TiRhCoAl (Pmmm, no. 47) / GGA-PBE (remark: doubtful: it includes the strain energy of another functional's geometry) / ΔEf -0.7 eV atom⁻¹
SnSb (P4/mmm), -0.75% uniaxial strain along [110] / WC / DOS within ~0.2 eV of EF 0.541 states/eV per atom / total energy per atom referenced to zero strain 0.162 meV per atom / longitudinal stress in uniaxial tension (+) or compression (−) -0.131 GPa
PtNiGeSi (Pm, no. 6) / PET-OMat-S (machine-learned potential) / bulk modulus K 137 GPa
cubic LaAlO3 (Pm-3m), +1.5% biaxial strain in the (001) plane, other dimensions held / PET-OMAD-S (machine-learned potential) / total energy per atom referenced to zero strain 6.568 meV per atom / average in-plane stress (tensile positive) 6.304 GPa
ordered In0.5Ga1.5O3 (Cm, no. 8), under biaxial strain of +4.5% in the (010) plane, other dimensions fixed / MACE-MPA-0 (machine-learned potential) / total energy per atom referenced to zero strain 42.37 meV per atom / average in-plane stress (tensile positive) 11.47 GPa
ordered Mg0.25Zn0.75O (P3m1, no. 156), under biaxial strain of +2% in the (0001) plane, other dimensions fixed / r²SCAN / calculated band gap Eg 1.6 eV; vs measured: Mg0.25Zn0.75O (alloy, wurtzite, P63mc): band gap 3.8 eV (film, 300 K, optical absorption)
VMoSSe3 (P3m1, no. 156) / LDA (remark: doubtful) / ΔEf -0.8 eV atom⁻¹
CsGaS2-mC16 (C2/c, no. 15), -1.2% biaxial strain parallel to (001) / PET-OMAD-S (machine-learned potential) / total energy per atom referenced to zero strain 0.783 meV per atom / average in-plane stress (tensile positive) -0.353 GPa